Calculated properties

When Ir2PtNi (P4/mmm) is calculated with r2SCAN, the density of states within about 0.2 eV of the Fermi level is 1.151 states/eV per atom and the mean Fermi velocity is 3.937 10⁵ m/s.
When WRu2Co (Pmm2) (in the unit cell of NbRu2Co) is calculated with r2SCAN+rVV10, the density of states within about 0.2 eV of the Fermi level is 0.777 states/eV per atom.
When MgSc2Zr (P4/mmm) is calculated with r2SCAN, the density of states within about 0.2 eV of the Fermi level is 0.977 states/eV per atom and the mean Fermi velocity is 2.463 10⁵ m/s.
We ran PBEsol on B35 FeGe (ε_[11-20] = +1.6%, uniaxial) and found that its density of states within about 0.2 eV of the Fermi level is 0.825 states/eV per atom, its spin polarisation near the Fermi level is -57.01 %, its largest spin moment on one atom is 1.435 μB, its energy relative to the unstrained cell is 2.403 meV/atom and its uniaxial stress, positive in tension is 3.255 GPa. When unstrained FeGe (P6/mmm) is measured, the ordered moment is 1.7 μB (for Fe, roughly).
When ordered In0.75Al0.25P (R-3m) (ε_[0001] = +3%, uniaxial) is calculated with LDA (VWN) (remark: doubtful), the density of states within about 0.2 eV of the Fermi level is 0.511 states/eV per atom.
When WCo7 (Fm-3m) ((001) in-plane biaxial strain of +2%) is calculated with HSE06, the density of states within about 0.2 eV of the Fermi level is 0.455 states/eV per atom, the spin polarisation near the Fermi level is 51.25 % and the largest spin moment on one atom is 1.903 μB.
We ran PBEsol on ErCoC (P4_2/mmc) (ε_[100] = -1.6%, uniaxial) and found that its density of states within about 0.2 eV of the Fermi level is 1.891 states/eV per atom, its spin polarisation near the Fermi level is -74.71 %, its largest spin moment on one atom is 2.675 μB, its energy relative to the unstrained cell is 4.079 meV/atom and its uniaxial stress, positive in tension is -5.770 GPa.
When CoPtNi2Si4 (I4mm) (-1.2% biaxial strain in the (001) plane) is calculated with HSE06, the density of states within about 0.2 eV of the Fermi level is 0.187 states/eV per atom, the energy relative to the unstrained cell is 3.574 meV/atom and the mean in-plane stress, positive in tension is -4.061 GPa.
When TiNb4C4 (I4/m) (ε_[110] = -1%, uniaxial) is calculated with HSE03, the density of states within about 0.2 eV of the Fermi level is 0.372 states/eV per atom.
When Ru2Ni3Al3Si2 (Amm2) ((001) in-plane biaxial strain of +3%) is calculated with r2SCAN+rVV10+SOC, the density of states within about 0.2 eV of the Fermi level is 0.332 states/eV per atom, the energy relative to the unstrained cell is 25.17 meV/atom and the mean in-plane stress, positive in tension is 10.62 GPa.
When La3Pt3InGaSn (Pm) ((100) in-plane biaxial strain of -3%) is calculated with HSE06, the density of states within about 0.2 eV of the Fermi level is 0.496 states/eV per atom, the energy relative to the unstrained cell is 22.81 meV/atom and the mean in-plane stress, positive in tension is -5.370 GPa.
We ran LDA on PbSn2ZnS4 (P2/m) and found that its density of states within about 0.2 eV of the Fermi level is 0.083 states/eV per atom.
When V2CrFe (Fm-3m) (on the lattice of V2MoFe) is calculated with r2SCAN (remark: doubtful), the density of states within about 0.2 eV of the Fermi level is 0.550 states/eV per atom, the mean Fermi velocity is 3.750 10⁵ m/s, the spin polarisation near the Fermi level is 6.66 %, the shear modulus (Hill average) is 92.66 GPa, the Young's modulus (Hill average) is 216.6 GPa and the elastic constant C11 is 249.6 GPa.
When Mn3CoNi4 (P4/mmm) ((001) in-plane biaxial strain of +3%) is calculated with PBEsol, the density of states within about 0.2 eV of the Fermi level is 1.412 states/eV per atom, the spin polarisation near the Fermi level is 9.39 %, the largest spin moment on one atom is 2.012 μB and the mean in-plane stress, positive in tension is 7.135 GPa.
When ordered Hf3Sn0.5Si0.5 (Pm-3) is calculated with LDA, the density of states within about 0.2 eV of the Fermi level is 1.153 states/eV per atom.
When Zr2IrNiGe4 (Pm) (ε = +3% along [001], all other strain components zero) is calculated with PBEsol, the density of states within about 0.2 eV of the Fermi level is 0.377 states/eV per atom, the energy relative to the unstrained cell is 9.936 meV/atom and the uniaxial stress, positive in tension is 6.199 GPa.